First-principles data

LiRb₂AsO₄ in Cmc2₁, no. 36 / r²SCAN / formation energy: -1.9 eV per atom
KCsI₂ in Fm3̄m, no. 225 / DD-RSH-CAM with spin-orbit coupling / calculated band gap: 5.9 eV
Ga₂BaSiTe₆ in C2/c, no. 15, spin polarization neglected / r2SCAN+rVV10 / density: 5.07 g/cm³ / cohesive energy: 3.46 eV/atom
hexagonal gallium telluride / HSE / calculated least direct gap: 1.49 eV [observed: GaTe (P63/mmc): smallest direct gap = 1.45 eV (film, optical transmission)]